{"formula": "zirconium titanate (ZrTiO₄)", "sg": "P4̄m2, No. 115", "case": "at 10 gigapascals", "xc": "r²SCAN", "average volume per atom [Å³ per atom]": 10.1}
{"formula": "Ag2CuSn", "sg": "Pmm2", "xc": "PBE+SOC", "electronic density of states near the Fermi level (within about 0.2 eV) [states/eV per atom]": 0.271}
{"formula": "κ-AlFe₃C", "xc": "PBE", "remark": "doubtful", "average volume per atom [Å³ per atom]": 10.6}
{"formula": "W2Se3Te", "case": "sheet, +0.75% uniaxial strain in its plane, at right angles to a shortest lattice vector", "xc": "r²SCAN", "calculated minimum direct band gap [eV]": 1.485}
{"formula": "BiInSe2Te", "case": "sheet, +1% biaxial strain in its plane", "xc": "PBE0@PBE", "remark": "doubtful", "valence band maximum below the vacuum level [eV]": 6.47}
{"formula": "gallium aluminum nitride Ga₂AlN₃", "sg": "P3m1, No. 156", "case": "-3% uniaxial deformation along [112̄0]", "xc": "PBE", "calculated E_gap [eV]": 2.24, "experiment": "Ga2AlN3 (alloy, P63mc): band gap 4.09 eV (film, photoluminescence peak)"}
{"formula": "hexagonal lanthanum oxysulfide", "case": "[112̄0], [11̄00] shear strain component = +2.25%", "xc": "PBE", "static relative permittivity": 17.5}
{"formula": "iron arsenide (FeAs)", "sg": "Pnma, No. 62", "case": "lattice parameters set to FeP values", "xc": "PBE", "largest on-site spin moment [Bohr magnetons]": 0.615, "experiment": "FeAs (Pnma): ordered moment 0.5 μB (for Fe, taking the order as a simple spiral, at 4 K, by neutron diffraction, on a powder)"}
{"formula": "calcium palladium arsenide CaPd₂As₂", "sg": "I4/mmm, No. 139", "case": "biaxially strained by +3% in the (001) plane, cell otherwise fixed", "xc": "PBEsol", "mean nearest-neighbour (NN) spacing [Å]": 2.705, "shortest Ca–neighbor distance in the first coordination shell [Å]": 3.360, "maximum first-shell bond length around calcium [Å]": 3.367}
{"formula": "sodium lithium niobium oxide NaLiNb₂O₆", "sg": "R3, No. 146", "case": "+2% uniaxial deformation along [0001]", "xc": "HSE06@PBE", "calculated E_gap [eV]": 5.09}
{"formula": "indium gallium aluminum nitride InGaAl₂N₄", "sg": "Pm, No. 6", "xc": "WC", "electron band mass [m_e]": 0.21}
{"formula": "2H-aluminum nitride", "xc": "r²SCAN", "Voigt–Reuss–Hill shear modulus [GPa]": 133.8, "Hill Young's modulus E_H [GPa]": 331.7, "ΔE relative to the ZB phase [meV atom⁻¹]": -23.93, "Hill-averaged Poisson ratio": 0.240, "Vickers hardness (empirical model) [GPa]": 20.20, "experiment": "shear modulus 131 GPa (ceramic, average over several tests, plate impact tests), Young's modulus 320 GPa (ceramic, 170 W/m/K grade substrate), Poisson's ratio 0.25 (hexagonal, ceramic), microindentation hardness 12 GPa (hexagonal)"}
{"formula": "GST124 (GeSb₂Te₄)", "sg": "I4̄m2, No. 119", "xc": "MACE-MPA-0 (machine-learned potential)", "average volume per atom [Å³ per atom]": 32.1}
{"formula": "MgLaScO4", "sg": "I4mm", "case": "on the lattice of MgLaLuO4", "xc": "SCAN", "remark": "doubtful", "hole effective mass (harmonic mean over directions) [m_e]": 2.122}
{"formula": "WGeSi", "sg": "Fdd2, No. 43", "xc": "r²SCAN", "formation energy per atom [eV atom⁻¹]": 0.09}
{"formula": "zirconium titanium oxide Zr₃TiO₈", "sg": "Pmm2, No. 25", "xc": "HSE03", "calculated minimum direct band gap [eV]": 4.151}